Li(NH$_{3}$)I in Cmc2$_{1}$ by HSE06 hybrid DFT → calculated minimum direct energy gap 5.15 eV
CsRu$_{2}$B$_{2}$ in I4/mmm by r2SCAN meta-GGA (remark: the magnetic order is undecided) → largest atomic magnetic moment 0.28 μ_B, magnetisation μ$_{0M}$ 0.06 T, spin polarization ratio at the Fermi energy (absolute value) 1 %, lowest energy among non-FM spin configurations, referenced to FM 0.0 meV per magnetic atom
Rb2In3 in I4/mmm by r2SCAN+rVV10 → volume 37.1 Å³ per atom
LiSbS$_{2}$ in C2/c by r2SCAN+rVV10 → volume 21.0 Å³ per atom
SrZnSbH in P3m1 by HSE06 hybrid DFT → calculated bandgap energy 1.79 eV
lithium niobite (LiNbO$_{2}$) by r2SCAN with independent particles and HSE06's gap → polarization-dependent absorption edge shift 0.52 eV
iodine (I) in Cmcm by r2SCAN+rVV10 → volume 41.5 Å³ per atom; vs measured: I (Cmce): volume 42.63 Å³/atom (diffraction)
Na$_{23}$Ba$_{6}$B$_{30}$ in P4/mmm, wavelength: 800, thickness: 10 by r2SCAN meta-GGA → reflectance difference between polarizations at 800 nm 6 points
CaTi3Bi4 in Fmmm by r2SCAN meta-GGA → formation energy per atom -0.47 eV per atom
Ta$_{7}$O$_{15}$ in I$\bar{4}$m2 by r2SCAN+rVV10 → intermediate principal plasma energy normalized to the largest 1
V$_{3}$Re$_{3}$OsSi in R$\bar{3}$m by PBEsol with the coupling to phonons → Sommerfeld coefficient 9.38 mJ/(mol K²)
Ca$_{3}$SbN in P6$_{3}$/mmc by r2SCAN meta-GGA → smallest principal value of the conduction-band effective mass tensor 0.41 m_0, electron effective mass in the heaviest direction 0.49 m_0, electron effective mass for density of states calculations 0.66 m_0, energy of the next band above the CBM at the same k-point, relative to the CBM 0.00 eV, smallest vertical gap to the next band up among states near the conduction band edge 0.00 eV, splitting between the spin-up and spin-down conduction band minima 0.00 eV
KB$_{2}$PO$_{6}$ in Cc by r2SCAN+rVV10 → min ω$_{opt}$(Γ) 62 1/cm, wavenumber of the highest vibrational mode at the Brillouin zone center with TO–LO splitting 1464 1/cm
Ti$_{4}$MoTc in C2/m by a learned potential, on a structure that the potential relaxed and DFT didn't → MLIP-relaxed volume (no DFT relaxation) 16.08 Å³ per atom, formation energy from a machine-learning potential on its own relaxed structure without DFT relaxation -0.161 eV per atom, MLP-predicted formation energy with respect to competing phases for a structure relaxed by the MLP only, without DFT 48 meV atom⁻¹
Rb2TeSeS in Cm by r2SCAN+rVV10 → ρ 4.19 g/cc, E$_{coh}$ 2.95 eV per atom
TlBa$_{2}$TaO$_{6}$ in R$\bar{3}$ by r2SCAN meta-GGA → electron effective mass for density of states calculations 0.78 m_0, smallest principal value of the conduction-band effective mass tensor 0.38 m_0, electron effective mass in the heaviest direction 0.38 m_0, energy of the next band above the CBM at the same k-point, relative to the CBM 2.06 eV, valence-band DOS effective mass 7.71 m_0, m$_{h}$* along the lightest direction 0.81 m_0